r2SCAN+D3(BJ)-ATM+SOC gives IrAgS4 (iridium silver sulfide) (P2/m, no. 10) a cell volume per atom of 19 Å³/atom.
r²SCAN gives CuSbAs2 (I-42d, no. 122) (ε_biax = +3% in the (001) plane) a cell volume per atom of 25 Å³/atom.
r2SCAN+D3(BJ) predicts that α-arsenic (uniaxial strain ε = +3% along [11-20]) has a cell volume per atom of 22 Å³/atom. As measured, unstrained As (R-3m) has a volume of 21.53 Å³/atom (diffraction).
GGA-PBEsol predicts that HgInAs (mercury indium arsenide) (C2/m, no. 12) (uniaxial strain ε = -1.2% along [001]) has a cell volume per atom of 23 Å³/atom.
SG4 gives B4NP2As (P3m1, no. 156) (at p = 7.5 GPa) a cell volume per atom of 10 Å³/atom.
r²SCAN predicts that V3Ni4 (I4/mmm) has a cell volume per atom of 12 Å³/atom.
HSE gives KB2BiO6 (R-3, no. 148) a cell volume per atom of 14 Å³/atom.
CHGNet 0.3.0 (machine-learned potential) gives InAl5As3P3 (P3m1, no. 156) (at p = 1.5 GPa) a cell volume per atom of 22 Å³/atom.
MACE-MPA-0 (machine-learned potential) predicts that Ge5Si4C (Imm2, no. 44) (ε_biax = +3% in the (001) plane) has a cell volume per atom of 20 Å³/atom.
GGA-PBEsol predicts that SrPd2In (Pmma) has a cell volume per atom of 22 Å³/atom.
GGA-PBEsol gives intermetallic LiCd3Ta2Pd18 (I4mm, no. 107) a cell volume per atom of 15 Å³/atom.
GGA-PBEsol predicts that BaSF (C2/m, no. 12) has a cell volume per atom of 22 Å³/atom. When it is measured, the volume is 22.68 Å³/atom (293 K, diffraction).
optB88-vdW gives CaPdGa2Ge (calcium palladium gallium germanide) (I4mm, no. 107) a cell volume per atom of 20 Å³/atom.
optB88-vdW gives AgAlSiSe4 (I-4) a cell volume per atom of 25 Å³/atom.
r2SCAN+rVV10 predicts that LiNbO3-type MgTiO3 (R3c) (-1% biaxial strain in the (0001) plane) has a cell volume per atom of 10 Å³/atom. Experimentally, unstrained MgTiO3 (R-3) has a volume of 10.25 Å³/atom (diffraction).
r²SCAN predicts that SbInF6 (R-3, no. 148) has a cell volume per atom of 16 Å³/atom.
r²SCAN predicts that Sr2SnH8 (C2/m) has a cell volume per atom of 15 Å³/atom.
WC predicts that hcp elemental ruthenium has a cell volume per atom of 13 Å³/atom. Experiment gives Ru (P63/mmc) a volume of 13.57 Å³/atom (diffraction).
GGA-PBEsol predicts that InB3N2As2 (Cm, no. 8) (at p = 3 GPa) has a cell volume per atom of 12 Å³/atom.
GGA-PBEsol predicts that Ni3Pt5Si4 (nickel platinum silicide) (I-42m, no. 121) (ordered I-42m structure with 58% unlike-atom pairs) has a cell volume per atom of 14 Å³/atom.
HSE06+D3 gives C11H8BrN3O (P-1, no. 2) (at p = 1 GPa) a cell volume per atom of 10 Å³/atom. When C11H8BrN3O (P-1) at ambient pressure is measured, the volume is 11.07 Å³/atom (298 K, diffraction).
PET-OMat-S (machine-learned potential) predicts that SnCu2SeS2 (C2/m, no. 12) (remark: doubtful: it relaxed to a cell whose proportions differ from the given one's by over 8%) has a cell volume per atom of 22 Å³/atom.
PET-OMat-S (machine-learned potential) gives Co2AgNi5 (P2) a cell volume per atom of 12 Å³/atom.
PET-OMAD-S (machine-learned potential) predicts that Ni3O4 (nickel oxide) (Cmmm, no. 65) (ε_biax = +3% in the (001) plane) has a cell volume per atom of 10 Å³/atom.